First-principles data

formula  symmetry  case  lab value  theory  result
ordered In0.5GaAl0.5O3  Cm, No. 8  -  -  SevenNet-l3i5 (machine-learned potential)  incompressibility 145 GPa
ordered Hf0.5Zr0.25Ti0.25O2  I-4, No. 82  biaxially strained by +2.4% in the (100) plane  -  hybrid DFT (HSE06)  calculated direct band gap 5.297 eV
SbSBr  Pnma  +1.5% biaxial strain in the (001) plane  -  PBE+D3(BJ)  lowest q = 0 optical phonon frequency ν_opt (minus sign if imaginary) 25.99 1/cm; mean high-frequency relative permittivity 8.617; static refractive index n(0) averaged over directions 2.936
AlTaO4  Cmc21, No. 36  biaxially strained by +0.75% in the (001) plane  -  DFT-PBEsol  calculated direct band gap 3.170 eV
cubic BaZrO3  Pm-3m  +1% biaxial strain in the (111) plane  -  DFT-PBE  lowest q = 0 optical phonon frequency ν_opt (minus sign if imaginary) 75.34 1/cm
HfSnSe4  P2/m, No. 10  -  -  DFT (LDA)  E_form -0.78 eV atom⁻¹
rutile SnO2  -  biaxially strained by +3% in the (001) plane  unstrained SnO2 (P42/mnm): band gap 3.6 eV (300 K, optical)  GW (G₀W₀@PBE)  calculated direct band gap 2.399 eV
CuCo3  Cmmm, No. 65  -  -  DFT-PBE  cell volume per atom 11.1 Å3/atom
ZrPtSi4  Amm2  at 12 GPa  -  DFT-PBEsol  longest Zr bond length in the first coordination shell 2.736 Å; volume change -7.171 %
VNbO4  P-421m  spins ferromagnetic  -  DFT-PBE  magnetic moment 0.33 Bohr magnetons per atom
TlGa2P3  I-4m2, No. 119  -  -  PET-OMat-S (machine-learned potential)  incompressibility 62 GPa
CoPd2Pt  P2/m, No. 10  -  -  DFT-PBEsol  cell volume per atom 13.8 Å3/atom